DFT results

Task: estimate the SevenNet-l3i5 (machine-learned potential) result for neutral antisite Al on the In sublattice (AlIn) (site 2 of 5) in AlIn₅N₆ [#156] (36-atom cell, from the pure elements).
Answer: formation energy -2.79 eV

Q: What does N12 give for the (112̄0) facet of AlYCO [#166] (8.6 Å film)?
A: The ionization energy is 2.94 eV.

Task: estimate the DFT-HSE06 result for a neutral Sb vacancy (VSb) (site 6 of 6) in Al₅InSb₆ [#6] (48-atom cell).
Answer: calculated widest gap near the Fermi level 0.404 eV, calculated gap between filled and empty levels 0.404 eV, net spin moment of the cell 1 μB and largest spin moment on one atom 0.138 μB

Q: What does DFT-PBEsol give for neutral antisite Al on the Ge sublattice (AlGe) in Al₂LaBaGe₂ [#164] (54-atom cell, from the pure elements)?
A: The formation energy is 0.78 eV.

Task: estimate the DFT-PBEsol result for the (110) facet of B2 RhSm (9.7 Å film).
Answer: mean distance to the nearest neighbour 2.829 Å, distance between the film's outermost nuclei 7.506 Å and shortest distance between two atoms 2.747 Å

Q: What does MACE-MPA-0 (machine-learned potential) give for Co₃Fe₃Cr₂Mn₃Si₅ [#160]?
A: The formation energy is -0.37 eV per atom.

Task: estimate the r²SCAN+rVV10 result for a Co substitutional on Ru (CoRu) in Al₃Ni₂Ru₂Ti [#38] (25% Co).
Answer: density of states within about 0.4 eV of the Fermi level 0.464 states/eV per atom

Measurements on Pb2FeTaO6 (alloy, R3m) find an ordered moment of 3.08 μB (for Fe, 10 K, neutron powder diffraction).
Q: What does r²SCAN+rVV10 give for Pb2FeTaO6 [I4/m] (remark: not the ground state)?
A: The largest spin moment on one atom is 4.089 μB.

Q: What does DFT-r2SCAN give for a Se substitutional on N (SeN) (site 2 of 2) in ScY₂N₃ [#71] (16.7% Se)?
A: The lattice constant a is 3.458 Å, the lattice constant b is 4.989 Å, the lattice constant c is 10.48 Å, the mean distance from the doped site to its 6 nearest neighbours is 2.678 Å and the change in volume per atom is 10.74 %.

Task: estimate the r²SCAN+rVV10 result for an Ag substitutional on Ir (AgIr) in AlIr₂Y₃Mg₃ [#157] (1 in 6).
Answer: density of states within about 0.4 eV of the Fermi level 0.599 states/eV per atom

Q: What does DFT-r2SCAN give for the (110) facet of B2 RuHf (4.5 Å film)?
A: The surface energy is 2.40 J/m².

Q: What does DFT-r2SCAN give for Hf₃Co₂Si₄ [#12]?
A: The lattice constant a is 9.820 Å, the lattice constant b is 3.853 Å, the lattice constant c is 7.426 Å, the density is 9.537 g/cm³, the mean distance to the nearest neighbour is 2.396 Å and the β of the conventional cell is 108.4 °.

Q: What does PET-OMAD-S (machine-learned potential) give for the (001) facet of Au₈PdMg₂ [#12] (12.4 Å film)?
A: The surface energy is 1.24 J/m².

Q: What does DFT-r2SCAN give for the (100) facet of LiO₃ (lithium ozonide) [#44] (4.1 Å film)?
A: The mean distance to the nearest neighbour is 1.518 Å, the distance between the film's outermost nuclei is 2.546 Å and the shortest distance between two atoms is 1.336 Å.

Q: What does r²SCAN+rVV10 give for the (100) facet of NiRhCaSi₂ [#119] (4.0 Å film)?
A: The surface energy is 1.75 J/m².

Q: What does DFT-r2SCAN give for a neutral S-on-Sn antisite in VSnS4 [P2/c] (24-atom cell)?
A: The density of states within about 0.4 eV of the Fermi level is 0.273 states/eV per atom, the spin polarisation near the Fermi level is 72.31 %, the net spin moment of the cell is 3.982 μB and the largest spin moment on one atom is 1.389 μB.